HSE06 run on ScCo4Au (F-43m) finished: volume = 14 Å³/atom
r2SCAN run on Sn5GeSi3C (Cm), at 1 GPa finished: volume = 25 Å³/atom
r2SCAN run on NiZrO3 (R-3), biaxial ε∥ = +1%, (10-10) plane finished: volume = 11 Å³/atom
LDA run on Cs2NaRhF6 (Fm-3m), biaxial ε∥ = +4.5%, (001) plane finished: volume = 16 Å³/atom
r2SCAN run on ordered Ba0.5Ca0.5Se (P63/mmc) finished: volume = 31 Å³/atom
LDA run on SnGe2S5Te (P1) finished: volume = 21 Å³/atom
HSE06 run on Zn4SnSe5 (I4/mmm) finished: volume = 21 Å³/atom
HSE12s+SOC run on ZrW2C (P63/mmc) finished: volume = 15 Å³/atom
PBEsol+D3(BJ) run on AlN finished: volume = 10 Å³/atom; vs observed: volume 10.43 Å³/atom (diffraction)
SCAN run on Sn2GeSi9 (P3m1) finished: volume = 22 Å³/atom
r2SCAN run on Mg3Sn3S4Se2 (P3m1) finished: volume = 22 Å³/atom
r2SCAN run on AlBN2 (P-4m2) finished: volume = 8 Å³/atom